| Crystal | Symmetry | System | Theory | Remark | Result | observed |
|---|---|---|---|---|---|---|
| tin telluride | P3m1, trigonal | - | vdW-DF3-opt2 | - | density of states N(E) averaged over approximately EF ± 0.4 eV 0.155 states/eV per atom | - |
| W2TiCr3 | Amm2, orthorhombic | - | r2SCAN+rVV10 | - | theoretical energy band gap 0.00 eV | - |
| TaNbS2 | P-31m, trigonal | - | HSE06 | - | V/N 15.2 Å³/atom | - |
| Hg3ZnSTe3 | R3m | - | r2SCAN | - | V/N 31.3 Å³/atom | - |
| Mg2Cd2HgSe5 | Imm2, orthorhombic | - | r2SCAN | - | formation energy -0.94 eV/atom | - |
| KSnFI2 | P2_1/m, monoclinic | (001)-plane biaxial strain: +3%, cell clamped out of plane | rVV10 | - | frequency of the lowest Γ-point optical mode (negative values denote imaginary frequencies) 26.96 1/cm | - |
| Mg2In2S3Te2 | P-3m1, trigonal | - | MACE-MPA-0+D3(BJ) (machine-learned potential) | - | modulus of rigidity (Hill average) 16.12 GPa; VRH Young's modulus 41.72 GPa; stiffness matrix element C11 63.69 GPa; stiffness matrix element C12 27.67 GPa; stiffness matrix element C13 13.23 GPa; stiffness matrix element C33 68.28 GPa | - |
| LaPtI | P-3m1, trigonal | - | rVV10 | - | compression modulus 33 GPa | - |
| KHClI | Pm, monoclinic | - | SCAN+rVV10 | doubtful | hole effective mass mh* harmonically averaged over directions 1.372 m0 | - |
| PdZn3 | P6_3/mmc, hexagonal | - | HSE12s | - | V/N 14.4 Å³/atom | - |
| Pb3SnTe4 | P4/mmm, tetragonal | - | GW (G₀W₀@r2SCAN) | - | theoretical energy band gap 0.66 eV | - |
| LaPdSb | F-43m | on the lattice of ErPdSb | r2SCAN | - | frequency of the lowest Γ-point optical mode (negative values denote imaginary frequencies) 144.3 1/cm | - |
| ilmenite-type zinc metatitanate | R-3, rhombohedral | (0001)-plane biaxial strain: +2.4%, cell clamped out of plane | r2SCAN+D3(BJ)-ATM | - | E_strain 18.58 meV/atom; average in-plane stress (tensile positive) 11.51 GPa | - |
| MgSi | Pnma, orthorhombic | - | vdW-DF-cx | - | density of states N(E) averaged over approximately EF ± 0.4 eV 0.294 states/eV per atom | - |
| Ba4CaSe5 | R-3m | - | PBEsol | - | static dielectric constant 13.7 | - |
| La2W4Pb3SiC2 | I4mm | - | r2SCAN | - | density of states N(E) averaged over approximately EF ± 0.4 eV 0.525 states/eV per atom; highest zone-center phonon frequency of the computed cell 661.4 1/cm | - |
| Cr3Pd2 | Fmmm, orthorhombic | - | LDA | - | density of states N(E) averaged over approximately EF ± 0.4 eV 1.093 states/eV per atom | - |
| CdPbPAs | R3m, rhombohedral | - | PBEsol | - | density of states N(E) averaged over approximately EF ± 0.2 eV 0.159 states/eV per atom; mean carrier speed at the Fermi energy 4.384 10⁵ m/s; modulus of rigidity (Hill average) 17.74 GPa; VRH Young's modulus 47.71 GPa; stiffness matrix element C11 86.40 GPa; stiffness matrix element C12 46.99 GPa | - |
| tau-manganese aluminum | - | -1% strain applied along the [100] axis | HSE06 | - | theoretical energy band gap 0.00 eV | - |
| Ta2NbAsB2 | Amm2, orthorhombic | - | PBEsol | - | density of states N(E) averaged over approximately EF ± 0.2 eV 0.741 states/eV per atom | - |
| TiCu4Al | Cmmm | - | r2SCAN | - | density of states N(E) averaged over approximately EF ± 0.2 eV 0.289 states/eV per atom; isotropically averaged Drude plasma energy 3.698 eV; orientation-averaged ρλ product 18.16 10⁻¹⁶ Ω m² | - |
| Pb2CdSn2S5 | R-3m, rhombohedral | - | r2SCAN+SOC | - | formation energy -0.52 eV/atom | - |
| YFe2SiP | I4mm | - | SevenNet-l3i5 (machine-learned potential) | - | stiffness matrix element C44 74.56 GPa; Poisson's ratio (Voigt–Reuss–Hill average) 0.283; aggregate compressional wave velocity VP 6.358 km/s; vt (polycrystal) 3.496 km/s; ΘD (elastic) 476.6 K | - |
| hafnium oxide | Pmn2_1, orthorhombic | - | PBEsol | doubtful: the k-points may have missed a band edge, or a crossing of bands | theoretical minimum direct band gap 4.022 eV | HfO2 (monoclinic, P21/c): smallest direct gap 5.61 eV (powder, 300 K, diffuse reflectance) |
| CaAl2SiGeO8 | P3, trigonal | - | PBEsol | - | static dielectric constant 7.2 | - |
| Ga3AlAsP3 | Pmm2, orthorhombic | - | PBEsol | without LO-TO splitting | highest optical phonon frequency at Γ 418 1/cm | - |
| Cu2MnSnSSe3 | Cm, monoclinic | - | MACE-MPA-0 (machine-learned potential) | - | formation energy -0.37 eV/atom | - |
| W2S3Te | Pm, monoclinic | - | rev-vdW-DF2 | doubtful | average electron effective mass 0.56 m0 | - |
| Mg6AgZn | I4/mmm, tetragonal | - | mBEEF | - | V/N 20.1 Å³/atom | - |
| PtPdPb | C2/m | - | r2SCAN | - | formation energy -0.17 eV/atom | - |
| InAl4As4Sb | R3m | - | PET-OMat-S (machine-learned potential) | - | formation energy -0.34 eV/atom | - |
| MgFeO2 | P4/mmm | - | SOGGA | without LO-TO splitting | highest optical phonon frequency at Γ 458 1/cm | - |